Computed values

compound; space group; system; method; remark; result; measured
DyCuP2; I-4m2; -; PET-OMat-S (machine-learned potential); -; "shear modulus (Hill average) 60.60 GPa; Young's modulus (Hill average) 151.2 GPa; elastic constant C11 180.6 GPa; elastic constant C12 72.40 GPa; elastic constant C13 55.96 GPa; elastic constant C33 171.9 GPa"; -
In2GaAlSbAs3; P1; -; PET-OMat-S+D3(BJ) (machine-learned potential); -; "shear modulus (Hill average) 28.62 GPa; Young's modulus (Hill average) 73.47 GPa; highest zone-centre vibration of the computed cell 344.8 cm⁻¹; energy of mixing from In2GaAlAs4 and In2GaAlSb4 in the I-4 structure 10.62 meV/atom; Poisson's ratio (Hill average) 0.284; Vickers hardness (empirical estimate) 4.322 GPa"; -
zirconium rhodium boride ZrRh3B; Pm-3m; -; DFT (r2SCAN); -; "lattice constant a 4.110 Å; density 9.824 g/cm³; mean distance to the nearest neighbour 2.225 Å"; a = 4.094 Å (polycrystal)
Sr4Po3S; Pm-3m; -; DFT (PBEsol); -; "mean electronic relative permittivity 6.622; long-wavelength refractive index (mean over directions) 2.573; birefringence (extraordinary less ordinary index) 0.000"; -
Cu-Sn-Bi compound CuSnBi; P63mc; -; PET-OMAD-S (machine-learned potential); -; lowest optical phonon at the zone centre (negative if imaginary) 35.12 cm⁻¹; -
palladium tin sulfide Pd3Sn2S2; R-3m; -; PET-OMat-S (machine-learned potential); without LO-TO splitting; highest zone-center phonon 331 cm⁻¹; -
Nb-Ta compound NbTa5; Cmmm; -; DFT (r2SCAN); -; density of states within about 0.4 eV of the Fermi level 1.303 states/eV per atom; -
NaLaRuH6; F-43m; -; DFT (r2SCAN); -; electron effective mass 0.76 electron masses; -
Ru-Ga compound RuGa2; Fddd; biaxially strained by -1% in the (100) plane; DFT (PBEsol); -; "lowest optical phonon at the zone centre (negative if imaginary) 74.09 cm⁻¹; mean lattice thermal conductivity at 300 K 8.924 W/(m K); mean lattice thermal conductivity at 300 K with a single isotope of each element 9.194 W/(m K)"; unstrained RuGa2 (Fddd): thermal conductivity 7 W/(m K) (polycrystal, 95% dense, 295 K, laser flash)
Sn2AsS; R-3m; -; DFT (r2SCAN); -; "density of states within about 0.2 eV of the Fermi level 0.474 states/eV per atom; mean Fermi velocity 7.006 10⁵ m/s"; -
Ba-Ga-Al compound Ba2GaAl; R3m; biaxially strained by +4.5% in the (0001) plane; DFT (r2SCAN); doubtful; mean Fermi velocity 2.527 10⁵ m/s; -
GeSSe; P3m1; -; rSCAN; -; calculated band gap 0.00 eV; -